Calculated properties

monoclinic Cs2SiS3 (C2/m, No. 12), uniaxially strained by +2% along [100] | DFT (r2SCAN) | volume: 34.1 Å³/atom
hexagonal WTi3Se8 (P-6m2, No. 187) | vdW-DF2 | volume: 24.7 Å³/atom
monoclinic Mg2MnWO6 (P21/c, No. 14), spin-unpolarized | DFT (r2SCAN) | volume: 9.8 Å³/atom
tetragonal CsInSe (P4/nmm, No. 129) | SCAN | volume: 38.3 Å³/atom
CuNbO3 (P21/c), -1% biaxial strain in the (001) plane | DFT (r2SCAN) | volume: 11.0 Å³/atom; vs lab value: unstrained CuNbO3 (C2/m): volume 13.54 Å³/atom (diffraction)
TaNiPt (C2/m), at 4.5 GPa | DFT (r2SCAN) | volume: 14.5 Å³/atom
rhombohedral NaNCO (R3m, No. 160), biaxially strained by -1.2% in the (0001) plane | DFT (PBEsol) | volume: 13.9 Å³/atom; vs lab value: unstrained NaNCO (R3m): volume 13.93 Å³/atom (diffraction)
trigonal Lu2AsTe (P-3m1, No. 164) | PET-OMAD-S (machine-learned potential) | volume: 25.0 Å³/atom
vacancy-ordered double perovskite cesium tellurium bromide, uniaxially strained by +1.5% along [001] | DFT (PBEsol) | volume: 35.9 Å³/atom; vs lab value: unstrained Cs2TeBr6 (Fm-3m): volume 35.85 Å³/atom (diffraction)
rhombohedral Cs3Rb2CuSbP (R3m, No. 160) | PET-OMat-S (machine-learned potential) | volume: 40.0 Å³/atom
tetragonal Sc5Ag4Al (P4/mmm, No. 123) | DFT (r2SCAN) | volume: 19.8 Å³/atom
CoPtNiSi3 (Pmm2), -2.4% uniaxial strain along [100] | r²SCAN+rVV10 | volume: 13.4 Å³/atom
NbAlCo (P63/mmc) | DFT (PBEsol) | volume: 13.9 Å³/atom
orthorhombic LaY2RhPd2Al3 (Amm2, No. 38), uniaxially strained by +3% along [001] | DFT (PBEsol) | volume: 19.9 Å³/atom
trigonal In3Ga2BAs6 (P3m1, No. 156) | GFN1-xTB (tight binding) | volume: 23.5 Å³/atom
monoclinic In3AlP3As (Pm, No. 6) | DFT (r2SCAN) | volume: 24.9 Å³/atom
tetragonal Nb3MoRu2 (P4/mmm, No. 123), biaxially strained by -1% in the (001) plane | BEEF-vdW | volume: 16.2 Å³/atom
tetragonal NiAgAl4 (P4/mmm, No. 123) | DFT (r2SCAN) | volume: 16.7 Å³/atom
Sc2AsSb (R-3m) | DFT (r2SCAN) | volume: 22.9 Å³/atom
tetragonal In3AlP2Sb2 (P-4m2, No. 115) | DFT-LDA | volume: 27.5 Å³/atom
HfZrInAl (P4mm) | DFT (r2SCAN) | volume: 20.3 Å³/atom
orthorhombic Mo2NbSnS8 (Amm2, No. 38), uniaxially strained by -1.6% along [001] | rVV10 | volume: 20.3 Å³/atom
cubic SrPtF6 (Fm-3m, No. 225), biaxially strained by +1.5% in the (001) plane | DFT (PBEsol) | volume: 20.5 Å³/atom
C2HCl5 (Pnma), at 2 GPa | r²SCAN+D3(BJ) | volume: 18.6 Å³/atom
LiH3NCl (P21) | rev-vdW-DF2 | volume: 11.7 Å³/atom
trigonal PbGe3C2 (P3m1, No. 156), biaxially strained by -2.25% in the (11-20) plane | MS0 | volume: 17.2 Å³/atom
ZrNbTi2V2Ru2 (P-4m2) | DFT (r2SCAN) | volume: 16.0 Å³/atom
high-temperature tetragonal La2NiO4, biaxially strained by +2% in the (001) plane | DFT (PBEsol) (remark: doubtful) | volume: 13.2 Å³/atom; vs lab value: unstrained La2NiO4 (I4/mmm): volume 13.61 Å³/atom (diffraction)
tetragonal Fe5Co2Pd (I-4m2, No. 119) | MACE-MPA-0 (machine-learned potential) (remark: doubtful: the cells may differ in a second way, such as a distortion that only some of them made, so their differences needn't come from the stated change) | volume: 12.3 Å³/atom
tetragonal Fe2Pd9Cu (P4/mmm, No. 123) | PET-OMat-S (machine-learned potential) | volume: 14.6 Å³/atom
Ba4Bi2S (I4/mmm) | MACE-MPA-0+D3(BJ) (machine-learned potential) | volume: 44.0 Å³/atom
tetragonal Re3Fe7Ni2Pd2 (P4mm, No. 99) | SevenNet-0 (machine-learned potential) (remark: doubtful: it relaxed to a cell whose proportions differ from the given one's by over 8%) | volume: 12.9 Å³/atom